LDA (VWN) predicts that Sn3TeSe5 in P3m1 has an average DOS within approximately ±0.2 eV of the Fermi level of 0.208 states/eV per atom.
DFT (PBE) predicts that CuAg2Co in Pmm2 (under 12 GPa) has a magnetic moment per atom of 0.38 Bohr magnetons per atom.
DFT-LDA gives MnNi2Cu in Cmmm a maximum site-projected spin moment of 2.603 Bohr magnetons.
PET-OMat-S (machine-learned potential) predicts that BiMnNa in P4/nmm (-1.5% biaxial strain parallel to (110)) has a strain energy Es of 1.143 meV per atom and a mean biaxial stress (tension positive) of -0.468 GPa.
DFT (PBE) predicts that NiHfSi2 in Pmn2_1 has a volume per atom of 14.2 A^3/atom.
EAM (force field) predicts that PtCu in Pm-3m has a ΔE relative to the CuPt-type structure of 50.00 meV per atom.
PBE0 predicts that ZnMgO2 in C2/m has a theoretical smallest valence-to-conduction band gap at the same k-point of 4.596 eV. When ZnMgO2 (alloy, P63mc) is measured, the band gap is 4.5 eV (film).
DFT (PBEsol) predicts that PbSi3C4 in Amm2 has a compression modulus of 182 GPa.